Calculated properties

crystal & symmetry & system & method & remark & result & measured \\
\hline
CoPd$_5$Ge$_2$Si & Pm & - & PBE & - & mean bond length between the Co site and its 13 nearest neighbours 2.835 Å & - \\
CaGa$_2$PbO$_6$ & R-3 & at 3 GPa & PET-OMat-S (machine-learned potential) & - & average volume per atom 13.6 A^3/atom & - \\
perovskite YVO$_3$ & Pnma & started as P21/c & r²SCAN & doubtful: it includes the strain energy of another functional's geometry & formation enthalpy -3.33 eV atom⁻¹ & - \\
BaSnN$_3$ & Pm-3m & - & SCAN & - & average volume per atom 15.4 A^3/atom & - \\
HgV2P4O14 & P-1 & -2% biaxial strain in the (010) plane & r²SCAN & - & lattice parameter a 4.735 Å; b lattice parameter 7.040 Å; unit cell dimension c 7.886 Å; crystal density 4.310 g/cm3; nearest-neighbor distance averaged over all atoms 1.590 Å; shortest center-to-vertex distance in the V coordination polyhedron 1.924 Å & HgV2P4O14 (P-1): a = 4.848, b = 6.892, c = 8.077 Å (single crystal, single-crystal X-ray diffraction, on the paper's own axes) \\
PtSi$_5$C$_5$Sn & P3m1 & +2.4% uniaxial strain along [1-100] & PBEsol & - & D(E) averaged from about 0.4 eV below to about 0.4 eV above E$_F$ 0.130 states/eV per atom; E$_{strained}$ − E$_{unstrained}$ 6.138 meV per atom; uniaxial stress σ (positive in tension) 6.718 GPa & - \\
Nb$_2$IrCo & P4/mmm & - & MACE-MPA-0 (machine-learned potential) & - & average volume per atom 15.3 A^3/atom & - \\
NbMoSe$_2$S$_2$ & P3m1 & -1% uniaxial strain along [1-100] & PBE+D3(BJ) & - & lattice parameter a 3.264 Å; unit cell dimension c 12.31 Å; crystal density 5.967 g/cm3; nearest-neighbor distance averaged over all atoms 2.468 Å; shortest center-to-vertex distance in the Mo coordination polyhedron 2.410 Å; largest Mo–ligand distance in the first coordination shell 2.539 Å & - \\
boron arsenide & P6$_3$/mmc & - & PBEsol & doubtful: it includes the strain energy of another functional's geometry & E − E$_{ZB}$ 950.5 meV per atom & - \\
Ge$_2$BiGaTe$_5$ & P3m1 & +2% uniaxial strain along [1-100] & r2SCAN+rVV10 & doubtful: the cells may differ in a second way, such as a distortion that only some of them made, so their differences needn't come from the stated change & nearest-neighbor distance averaged over all atoms 2.841 Å; shortest center-to-vertex distance in the Ga coordination polyhedron 2.722 Å; largest Ga–ligand distance in the first coordination shell 3.589 Å; mean transverse strain ε$_{trans}$ -0.434 % & - \\
strontium aluminum tantalate & P4/mmm & +1.5% biaxial strain in the (110) plane & PBEsol & doubtful & reciprocal of the direction-averaged inverse hole effective mass 1.238 mₑ & - \\
bismuth-IV & Cmce & - & PBE & - & lattice parameter a 11.54 Å; b lattice parameter 6.791 Å; unit cell dimension c 6.623 Å; crystal density 10.70 g/cm3; nearest-neighbor distance averaged over all atoms 3.320 Å; shortest center-to-vertex distance in the Bi coordination polyhedron 3.292 Å & Bi (Cmce): a = 4.53, c = 4.87 Å (film, 1 layer, 295 K, STM, on the paper's own axes); Bi (rhombohedral A7, R-3m): density 9.803 g/cm³ (298 K) \\
ordered W$_{0.5}$Mo$_{0.5}$SiC$_2$ & P3m1 & P3m1 order with 30% unlike pairs & WC & doubtful: it includes the strain energy of another functional's geometry & formation enthalpy 0.24 eV atom⁻¹ & - \\
W5Si3 & I4/mcm & +2% uniaxial strain along [001], other dimensions held & PBEsol & - & nearest-neighbor distance averaged over all atoms 2.528 Å; shortest center-to-vertex distance in the W coordination polyhedron 2.519 Å; largest W–ligand distance in the first coordination shell 3.242 Å & - \\
CsVTeO6 & Imma & - & r²SCAN & - & maximum site-projected spin moment 0.000 μB & - \\
Sb$_2$AsPF & C2/m & -1% biaxial strain in the (001) plane & PBE+D3(BJ) & - & computed band gap 0.00 eV & - \\